First-principles data

BiInO4 [#13] | HISS | volume 12.6 Å³/atom
Sc3AlN4 [Cmmm] | OFR2 | volume 10.6 Å³/atom
Sb2S3 [Pmn21] | optB88-vdW | volume 30.0 Å³/atom [lab value: Sb2S3 (Pnma): volume 24.37 Å³/atom (diffraction)]
GaNiSrGe2 [#107] | MACE-MPA-0 (machine-learned potential) | volume 19.5 Å³/atom
ScAlN2 [P2/m] | DFT (PBEsol) | volume 9.8 Å³/atom
rhombohedral TaBiBa2O6, +2% biaxial strain in the (10-10) plane | DFT (PBEsol) | volume 15.7 Å³/atom
AlZn2Au3 [#65], at 10 GPa | r²SCAN+SOC | volume 14.7 Å³/atom
BiPt4Dy4Sb3 [#215] | PET-OMat-S (machine-learned potential) | volume 24.4 Å³/atom
Mg3ZnS3Se [#160] | DFT (r2SCAN) | volume 22.7 Å³/atom
Fe2SrPAs [#107] | DFT-LDA | volume 16.2 Å³/atom
ZrScBa2O6 [#225] | DFT (PBEsol) | volume 14.5 Å³/atom
Ni3Si [Pm-3m], +2% uniaxial strain along [110] | hybrid DFT (HSE06) | volume 10.5 Å³/atom